We ran CAM-B3LYP on diamond (C) (-2.4% biaxial strain in the (110) plane) and found that its average volume per atom is 5.4 Å³ per atom. Experimentally, unstrained C (Fd-3m) has a volume of 5.67 Å³/atom (323 K, diffraction).

We ran DFT-r2SCAN on NaRb<sub>2</sub>P (space group P6<sub>3</sub>/mmc) (-1.5% biaxial strain in the (0001) plane) and found that its average volume per atom is 33.4 Å³ per atom.

We ran LAK on PbSn3S4 (space group Cmmm) and found that its average volume per atom is 26.8 Å³ per atom.

When Ni<sub>4</sub>Cr (space group I4/m) is calculated with DFT (LDA), the average volume per atom is 10.1 Å³ per atom.

We ran DFT-PBEsol on Au<sub>2</sub>PtTi (space group P4/mmm) and found that its average volume per atom is 16.1 Å³ per atom.

When WCoF<sub>6</sub> (space group R-3) is calculated with DFT-HSE06, the average volume per atom is 14.2 Å³ per atom.

When Al<sub>2</sub>Cd<sub>2</sub>Se<sub>3</sub>Te<sub>2</sub> (space group P-3m1) is calculated with LDA+U, the average volume per atom is 25.9 Å³ per atom.

When SiGe (space group P6<sub>3</sub>/mmc) is calculated with GFN1-xTB (tight binding), the average volume per atom is 18.6 Å³ per atom.